Simulation summary

With MS0, we obtain for Ca2MgAu (Cmmm, orthorhombic) a calculated band gap of 0.00 eV.

Calculations on Ba2LaRuO6 (R-3, rhombohedral) (+2% axial strain in the [0001] direction) with HSE (remark: not the ground state) yield a magnetic moment of 0.30 μB per atom.

Calculations on AuZrAsO5 (C2/c, monoclinic) with GGA-PBEsol yield a calculated smallest direct gap of 2.138 eV.

Calculations on WMo3Te8 (Imm2, orthorhombic) with rVV10 yield a formation energy of -0.13 eV per atom.

Calculations on Ti2Ru3In (P4/mmm, tetragonal) with GGA-PBEsol yield a calculated band gap of 0.00 eV.

With PBEsol+U, we obtain for MgZn3O4 (Pm, monoclinic) a volume of 11.3 Å³ per atom.

Calculations on CdCN2 (I-4m2, tetragonal) with r²SCAN yield a calculated band gap of 2.36 eV.

With r²SCAN, we obtain for Ba2N2I (C2/c, monoclinic) (fixed Ba2N2Br cell) a lowest optical phonon at the zone centre (negative if imaginary) of 63.02 cm⁻¹.

Measurements on MnCo2Sn (Fm-3m) find a saturation moment per atom of 1.27 μB (saturation magnetisation). With OFR2, we obtain for MnCo2Sn (Fm-3m, cubic) a magnetic moment of 1.26 μB per atom.

With PBEsol+U, we obtain for Ba3ZnO4 (Cmmm, orthorhombic) a hole mass (harmonic mean over directions) of 0.815 m_e.

With rigid-ion Morse (force field), we obtain for SrCa5O6 (C2/m, monoclinic) (-1.5% isotropic strain within the (001) plane) an energy relative to the unstrained cell of 3.438 meV/atom and a mean in-plane stress, positive in tension of -2.641 GPa.

Calculations on Ag2ZnGeS2Se2 (Fmm2, orthorhombic) with HSE yield an electron effective mass of 0.15 electron masses.